{"compound": "WRu3", "space_group": "P63/mmc", "method": "r²SCAN, from the Fermi surface", "mean plasma frequency [eV]": 5.35}
{"compound": "Y4C5", "space_group": "Pbam", "system": "(100) facet", "method": "r2SCAN", "work function [eV]": 3.39}
{"compound": "SrCaSi", "space_group": "Pnma", "system": "(100) facet", "method": "r2SCAN", "surface energy [J/m2]": 0.69}
{"compound": "Li4Sn3V5O16", "space_group": "P1", "method": "HSE06", "calculated band gap [eV]": 1.65}
{"compound": "Sc3AlO6", "space_group": "R-3", "method": "r2SCAN", "electronic permittivity by r2SCAN": 4.01}
{"compound": "SrAu2O4", "space_group": "I41/a", "method": "r2SCAN", "formation energy [eV/atom]": -1.25}
{"compound": "Ta6Fe16Si7", "space_group": "Fm-3m", "method": "PBEsol", "volume [Å³/atom]": 11.7}
{"compound": "Th7Ni3", "space_group": "P63mc", "method": "r2SCAN", "volume [Å³/atom]": 25.9, "experiment": "volume 26.23 Å³/atom (diffraction)"}